Calculated properties

When SiSn in Imm2 is calculated with DFT-PBE, the density is 4.397 g/cm³, the mean distance to the nearest neighbour is 2.566 Å, the lattice constant a is 4.244 Å, the lattice constant b is 4.295 Å, the lattice constant c is 18.25 Å and the mean distance from the Sn site to its 4 nearest neighbours is 2.681 Å.
We ran DFT-PBEsol on Al3 As4 Ga3 P2 in Cm and found that its density is 4.113 g/cm³, its mean distance to the nearest neighbour is 2.402 Å, its lattice constant a is 17.24 Å, its lattice constant b is 3.960 Å, its lattice constant c is 7.920 Å and its β of the conventional cell is 103.3 °.
When Li2 Mg1 Pb1 in Fm-3m is calculated with DFT-PBEsol, the density is 5.334 g/cm³, the mean distance to the nearest neighbour is 2.916 Å, the lattice constant a is 6.735 Å and the mean distance from the Mg site to its 8 nearest neighbours is 2.916 Å. In the lab, Li2 Mg1 Pb1 (Fm-3m) shows a = 6.822 Å (diffraction).
We ran DFT-PBEsol on ZnSc2Se4 in Fd-3m and found that its density is 4.818 g/cm³, its mean distance to the nearest neighbour is 2.513 Å, its lattice constant a is 10.91 Å and its mean distance from the Sc site to its 6 nearest neighbours is 2.681 Å. When it is measured, a = 10.942 Å (powder XRD).
When Sc4YN5 in R-3m is calculated with DFT-PBEsol, the density is 4.787 g/cm³, the mean distance to the nearest neighbour is 2.264 Å, the lattice constant a is 3.215 Å, the lattice constant c is 39.38 Å and the mean distance from the Y site to its 6 nearest neighbours is 2.355 Å.
We ran DFT-PBEsol on W (wolfram) ((110) plane strained biaxially by -0.5%) and found that its density is 19.54 g/cm³, its mean distance to the nearest neighbour is 2.719 Å, its shortest distance from W to its first shell of neighbours is 2.719 Å, its longest distance from W to its first shell of neighbours is 2.736 Å and its strain normal to the (110) plane is 0.453 %. When unstrained W (Im-3m) is measured, the density is 19.3 g/cm³ (bulk).
We ran DFT-PBE on CdZn2O3 in P3m1 and found that its density is 5.830 g/cm³, its mean distance to the nearest neighbour is 2.024 Å, its lattice constant a is 3.368 Å, its lattice constant c is 8.444 Å and its mean distance from the O site to its 4 nearest neighbours is 2.084 Å.
We ran DFT-PBEsol on N8 Si5 Zr1 in R-3m and found that its density is 4.420 g/cm³, its mean distance to the nearest neighbour is 1.844 Å, its lattice constant a is 5.641 Å, its lattice constant c is 14.05 Å and its mean distance from the Zr site to its 6 nearest neighbours is 2.090 Å.
When Ba1 Hf1 Nb1 O6 Sr1 in F-43m is calculated with DFT-PBEsol, the density is 7.194 g/cm³, the mean distance to the nearest neighbour is 2.198 Å, the lattice constant a is 8.178 Å and the mean distance from the Nb site to its 6 nearest neighbours is 2.019 Å.
When Hf1 N3 Nb2 in P-3m1 is calculated with DFT-PBEsol, the density is 10.44 g/cm³, the mean distance to the nearest neighbour is 2.205 Å, the lattice constant a is 3.115 Å, the lattice constant c is 7.690 Å and the mean distance from the Hf site to its 6 nearest neighbours is 2.219 Å.
We ran DFT-PBE on W2MoN3 in Immm and found that its density is 13.62 g/cm³, its mean distance to the nearest neighbour is 2.140 Å, its lattice constant a is 3.425 Å, its lattice constant b is 4.278 Å, its lattice constant c is 8.411 Å and its mean distance from the W site to its 6 nearest neighbours is 2.182 Å.
When Ge1 S4 Sb2 in I-4m2 is calculated with DFT-r2SCAN, the density is 4.572 g/cm³, the mean distance to the nearest neighbour is 2.701 Å, the lattice constant a is 5.461 Å, the lattice constant c is 10.82 Å and the mean distance from the S site to its first shell of neighbours is 2.722 Å.
When V2AlC MAX phase in P63/mmc is calculated with DFT-PBEsol, the density is 5.006 g/cm³, the mean distance to the nearest neighbour is 2.177 Å, the lattice constant a is 2.879 Å, the lattice constant c is 13.02 Å and the mean distance from the V site to its 3 nearest neighbours is 1.997 Å. As measured, it has a density of 4.87 g/cm³ (MAX phase, single crystal, theoretical density from lattice constants) and a = 2.913, c = 13.14 Å (H phase (Cr2AlC type)).
We ran DFT-PBE on Mo1 S5 Ti1 in Pm and found that its density is 3.116 g/cm³, its mean distance to the nearest neighbour is 2.330 Å, its lattice constant a is 4.651 Å, its lattice constant b is 4.557 Å, its lattice constant c is 7.723 Å and its β of the conventional cell is 98.06 °.
When Fe2 Ni3 S2 in R-3m is calculated with DFT-PBEsol, the density is 6.610 g/cm³, the mean distance to the nearest neighbour is 2.219 Å, the lattice constant a is 5.117 Å, the lattice constant c is 11.70 Å and the mean distance from the Fe site to its first shell of neighbours is 2.478 Å.
When In1 Sb1 Se2 in I4/mcm is calculated with DFT (LDA), the density is 6.586 g/cm³, the mean distance to the nearest neighbour is 2.890 Å, the lattice constant a is 7.404 Å, the lattice constant c is 7.258 Å and the mean distance from the Sb site to its 4 nearest neighbours is 2.778 Å.
When Al1 N3 Sc1 Y1 in Imm2 is calculated with DFT-r2SCAN, the density is 4.839 g/cm³, the mean distance to the nearest neighbour is 2.156 Å, the lattice constant a is 3.149 Å, the lattice constant b is 4.658 Å, the lattice constant c is 9.491 Å and the mean distance from the Al site to its 6 nearest neighbours is 2.195 Å.
When Mg1 S2 Se1 Zn2 in P3m1 is calculated with DFT-PBEsol, the density is 3.858 g/cm³, the mean distance to the nearest neighbour is 2.355 Å, the lattice constant a is 3.920 Å, the lattice constant c is 9.642 Å and the mean distance from the Zn site to its 4 nearest neighbours is 2.379 Å.
When MoP (molybdenum monophosphide) in P63/mmc is calculated with DFT-PBEsol, the density is 6.092 g/cm³, the mean distance to the nearest neighbour is 2.340 Å, the lattice constant a is 4.053 Å, the lattice constant c is 4.864 Å and the shortest distance from Mo to another atom is 2.340 Å. Measurements on MoP (P-6m2) find a density of 7.34 g/cm³.
We ran DFT-PBEsol on rocksalt scandium(III) nitride in Fm-3m ((001) plane strained biaxially by +0.8%) and found that its density is 4.325 g/cm³, its mean distance to the nearest neighbour is 2.228 Å, its shortest distance from Sc to its first shell of neighbours is 2.228 Å, its longest distance from Sc to its first shell of neighbours is 2.254 Å and its strain normal to the (001) plane is -0.393 %. Measurements on unstrained ScN (B1, Fm-3m) find a density of 4.21 g/cm³.
We ran DFT-r2SCAN on ZnCdGaSc3O8 in R3m and found that its density is 5.019 g/cm³, its mean distance to the nearest neighbour is 2.039 Å, its lattice constant a is 6.257 Å, its lattice constant c is 14.94 Å and its mean distance from the Sc site to its 6 nearest neighbours is 2.107 Å.
When LaNaO2 in R-3m is calculated with DFT-PBEsol, the density is 4.064 g/cm³, the mean distance to the nearest neighbour is 2.217 Å, the lattice constant a is 3.743 Å, the lattice constant c is 19.59 Å and the mean distance from the Na site to its 2 nearest neighbours is 2.145 Å.
We ran DFT-PBEsol on In4PSb3 in P-4m2 and found that its density is 5.515 g/cm³, its mean distance to the nearest neighbour is 2.735 Å, its lattice constant a is 4.499 Å, its lattice constant c is 12.72 Å and its mean distance from the P site to its 4 nearest neighbours is 2.625 Å.
We ran PBE+D3(BJ) on S1 Se1 V1 in P3m1 and found that its density is 5.160 g/cm³, its mean distance to the nearest neighbour is 2.395 Å, its lattice constant a is 3.225 Å, its lattice constant c is 17.36 Å and its mean distance from the V site to its 6 nearest neighbours is 2.403 Å.